Simulation summary

When AuCuIn2Bi4 in P3m1 (-0.5% biaxial strain in the (0001) plane) is calculated with r²SCAN, the D(E) averaged from about 0.2 eV below to about 0.2 eV above EF is 0.458 states/eV per atom, the total energy per atom referenced to zero strain is 0.307 meV/atom and the half-trace of the in-plane stress tensor (compression negative) is -0.320 GPa. When Zr₄TlCdC₂ in P6̄m2 is calculated with LDA (VWN), the D(E) averaged from about 0.2 eV below to about 0.2 eV above EF is 0.597 states/eV per atom. When MoVS2Se2 in P-6m2 is calculated with rVV10, the B0 is 50 GPa. When C₄H₄N₈ in P2₁/c (pressurized to 6 GPa) is calculated with r²SCAN+D4 (remark: doubtful), the mh* (harmonic average over directions) is 2.059 m_e. When Ca₂MgPd₄Ga₃ in P4̄m2 is calculated with GGA-PBEsol, the cell volume per atom is 18.6 Å^3/atom. When Mo3S4Se2 in Cm (+1.5% biaxial strain in the (001) plane) is calculated with HSE06+D3, the first-shell Mo bond distance (max.) is 2.510 Å and the ε⊥ (normal to the (001) plane) is -1.309 %. We ran HSE on SrWO₄ in P2/c and found that its calculated minimum direct band gap is 4.906 eV. When Mn₂RhN in P6̄m2 is calculated with r²SCAN, the cell volume per atom is 9.9 Å^3/atom. We ran r²SCAN on Ir₂NiCu₂Al₅ in Cm (biaxial ε∥ = +3%, (010) plane) and found that its cell volume per atom is 14.9 Å^3/atom. We ran r²SCAN-L on YB12 in Fm-3m and found that its E_form is -0.26 eV per atom. When V₂CSb in P6₃/mmc is calculated with r²SCAN, the D(E) averaged from about 0.2 eV below to about 0.2 eV above EF is 0.936 states/eV per atom. When Cs2CdPH in P21/m is calculated with r²SCAN, the ⟨d⟩ from the P site to its 2 NNs is 2.528 Å. When CrHf₂NbN₄ in C2/m is calculated with OFR2, the D(E) averaged from about 0.2 eV below to about 0.2 eV above EF is 0.500 states/eV per atom and the maximum local spin moment is 0.240 μ_B. We ran r²SCAN-L on CaPt2ZnSn in P4/nmm and found that its calculated band-gap energy is 0.00 eV. When PdRu₈ in I4/mmm is calculated with MACE-MPA-0 (machine-learned potential), the lowest optical phonon frequency at Γ (imaginary shown as negative) is 113.4 cm⁻¹. We ran r²SCAN on Au₂Cu₃NiIn₂ in Amm2 and found that its theoretical density is 11.87 g/cm^3, its nearest-neighbor distance averaged over all atoms is 2.663 Å, its lattice constant a is 4.436 Å, its b-axis lattice constant is 5.594 Å, its lattice constant c is 9.844 Å and its ⟨d⟩ from the In site to its 12 NNs is 2.802 Å. When WMo2Se4Te2 in P-6m2 is calculated with DFT-LDA, the E_form is -0.42 eV per atom. When Ge₇Si₆C₃ in R3m is calculated with MACE-MPA-0 (machine-learned potential), the cell volume per atom is 17.9 Å^3/atom. We ran GGA-PBEsol on Zr3N2 in R-3c and found that its cell volume per atom is 14.1 Å^3/atom. We ran r²SCAN on ZrNbMn₂ in I4₁/amd (non-spin-polarized) and found that its D(E) averaged from about 0.4 eV below to about 0.4 eV above EF is 0.815 states/eV per atom. When HfNbF₆ in Fm3̄m is calculated with r²SCAN (remark: doubtful), the nearest-neighbor distance averaged over all atoms is 2.026 Å and the ⟨d⟩ from the Hf site to its 6 NNs is 2.011 Å. When Pt₂CoAl₄ in P4/mmm is calculated with MACE-MPA-0 (machine-learned potential), the B0 is 157 GPa. When LiNbO3-type MgTiO3 in R3c (-1% biaxial strain in the (0001) plane) is calculated with DD-RSH-CAM, the calculated minimum direct band gap is 6.900 eV. As measured, unstrained MgTiO3 (R-3) has a band gap of 3.7 eV (298 K). We ran r²SCAN+rVV10 on SnGeTe₃ in P2₁/c and found that its cell volume per atom is 33.5 Å^3/atom. We ran r²SCAN on IrAl₅ in P4/mmm and found that its theoretical density is 5.915 g/cm^3, its nearest-neighbor distance averaged over all atoms is 2.708 Å, its lattice constant a is 2.857 Å, its lattice constant c is 11.25 Å and its ⟨d⟩ from the Ir site to its 12 NNs is 2.677 Å. When MnCo₂In in Fm3̄m is calculated with HSE12 (remark: doubtful), the B0 is 89 GPa. We ran HSE06+D3(BJ) on C₃H₂₀Cl₂N₂O₅Pt in P1̄ (pressurized to 0.5 GPa) and found that its cell volume per atom is 8.7 Å^3/atom. Experiment gives C3H20Cl2N2O5Pt (P-1) at ambient pressure a volume of 9.32 Å³/atom (150 K, diffraction). When IrMn₂Al₃ in P4/mmm is calculated with GGA-PBEsol, the total magnetic moment per atom is 0.58 μ_B/atom. We ran GGA-PBEsol on Mg₂BeCd₃Te₆ in P3m1 (biaxial ε∥ = -1.5%, (0001) plane) and found that its calculated minimum direct band gap is 1.066 eV. When SrRh₂SiGe in P4/nmm is calculated with HISS, the lowest optical phonon frequency at Γ (imaginary shown as negative) is 79.03 cm⁻¹. We ran revTPSS on Cs2LiCrH6 in P-3m1 (no spin) (remark: doubtful: it includes the strain energy of another functional's geometry) and found that its energy relative to the FM-initialized state is 2432 meV per Cr atom. When Rh₅Ge in C2/m is calculated with RPA@r²SCAN (remark: doubtful: it includes the strain energy of another functional's geometry), the E_form is -0.14 eV per atom.